Simulation summary

LaTaO4 [Cmc21], Ir substituting for Ta, 1 in 4 | hybrid DFT (HSE06) | lattice constant a: 3.917 Å | lattice constant b: 14.72 Å | lattice constant c: 5.601 Å | mean distance from the doped site to its 6 nearest neighbours: 1.955 Å | change in volume per atom: -1.799 %
Te2Br [Pnma], Cl substituting for Br (site 2 of 2), 1 in 16 | r2SCAN+D3(BJ) | lattice constant a: 15.30 Å | lattice constant b: 4.018 Å | lattice constant c: 13.05 Å | mean distance from the doped site to its 2 nearest neighbours: 2.798 Å | change in volume per atom: -0.384 %
Ca6Sn2NS [Fm-3m], In substituting for Sn, 1 in 8 | DFT (r2SCAN) | lattice constant a: 10.19 Å | mean distance from the doped site to its 12 nearest neighbours: 3.674 Å | change in volume per atom: 0.394 %
Zn3BeSe4 [P-43m, no. 215], Sb atom occupying a Se lattice site (Sb(Se)), 1 in 16 | DFT (r2SCAN) | lattice constant a: 5.568 Å | mean distance from the doped site to its 4 nearest neighbours: 2.516 Å | change in volume per atom: 1.544 %
wurtzite InSb [P63mc, no. 186], Te atom occupying an In lattice site (Te(In)), 5.56% Te | DFT (r2SCAN) | lattice constant a: 4.651 Å | lattice constant c: 7.634 Å | mean distance from the doped site to its 4 nearest neighbours: 3.054 Å | change in volume per atom: 1.521 %
MoK2Cl4Br2 [C2/m, no. 12] | hybrid DFT (HSE06) | lattice constant a: 9.915 Å | lattice constant b: 10.07 Å | lattice constant c: 7.386 Å | density: 2.909 g/cm³ | mean distance to the nearest neighbour: 2.632 Å | β of the conventional cell: 132.6 °
Al4SrBaO8 [Imm2, no. 44], H atom occupying an O lattice site (H(O)) (site 2 of 3), 12.5% H | DFT (r2SCAN) | lattice constant a: 8.409 Å | lattice constant b: 9.143 Å | lattice constant c: 5.208 Å | mean distance from the doped site to its 2 nearest neighbours: 1.771 Å | change in volume per atom: 3.453 %
TaNbMo2C2 [P3m1], Sc substituting for Ta, 1 in 4 | DFT (r2SCAN) | lattice constant a: 3.098 Å | lattice constant c: 9.587 Å | mean distance from the doped site to its 3 nearest neighbours: 2.242 Å | change in volume per atom: 0.777 %
stannite Cu2CdSiTe4 [I-42m] | DFT (r2SCAN) | lattice constant a: 6.152 Å | lattice constant c: 11.85 Å [expt.: a = 6.073 Å (tetragonal)]
SnSSe, Sb atom occupying a S lattice site (Sb(S)) in a sheet, 1 in 12 | hybrid DFT (HSE06) | lattice constant a: 3.758 Å | lattice constant b: 6.490 Å | height between the outermost atoms: 3.606 Å | mean distance from the doped site to its 3 nearest neighbours: 2.964 Å | change in area per atom: 0.668 %
Nb2ZrHf2S10 [P3m1, no. 156], Ta atom occupying a Nb lattice site (Ta(Nb)) (site 1 of 2), 1 in 6 | r2SCAN+D3(BJ) | lattice constant a: 3.539 Å | lattice constant c: 29.33 Å | mean distance from the doped site to its 6 nearest neighbours: 2.484 Å | change in volume per atom: -0.015 %
MnSbSe2Br [Pnma] | hybrid DFT (HSE06) (remark: not the ground state) | lattice constant a: 10.16 Å | lattice constant b: 3.970 Å | lattice constant c: 13.11 Å | density: 5.205 g/cm³ | mean distance to the nearest neighbour: 2.629 Å | shortest distance between two atoms: 2.588 Å [expt.: a = 10.005, b = 3.972, c = 12.871 Å (diffraction, on the paper's own axes)]